When L10 titanium monoaluminide (at the lattice parameters of TiGa) is calculated with r²SCAN, the bulk modulus is 140 GPa. In experiments on unstrained TiAl (γ, P4/mmm), the bulk modulus is 110 GPa (298 K). When trigonal ordered W0.5Mo0.5S0.5Te1.5 [P3m1] (-1% uniaxial strain parallel to [1-100]) is calculated with rVV10, the lowest optical phonon at the zone centre (negative if imaginary) is 22.01 cm⁻¹. When SC16 copper monobromide is calculated with GFN1-xTB (tight binding), the volume is 22.3 Å³ per atom. Experiment gives CuBr (F-43m) a volume of 23.09 Å³/atom (diffraction). We ran DFT-LDA on cubic perovskite rubidium trifluorocadmate and found that its volume is 16.2 Å³ per atom. When monoclinic HgIn2As2Br2 [C2] (shear strain of +3.38% between the [001] and [010] directions) is calculated with MACE-MPA-0 (machine-learned potential) (remark: doubtful: it relaxed to a cell whose proportions differ from the given one's by over 8%), the energy relative to the unstrained cell is 0.748 meV/atom and the shear stress is 0.208 GPa. We ran GGA-PBEsol on trigonal TaCrMoC3 [P3m1] ((0001) in-plane biaxial strain of -2%) and found that its density of states within about 0.2 eV of the Fermi level is 0.491 states/eV per atom, its spin polarisation near the Fermi level is 4.11 % and its largest spin moment on one atom is 1.550 μB. When orthorhombic CoCu [Pmmn] is calculated with GGA-PBE, the net magnetic moment is 0.76 μB per atom. We ran r²SCAN on trigonal GaB2As3 [P3m1] (at the lattice parameters of AlB2As3) and found that its mean distance to the nearest neighbour is 2.136 Å and its mean distance from the Ga site to its 4 nearest neighbours is 2.350 Å.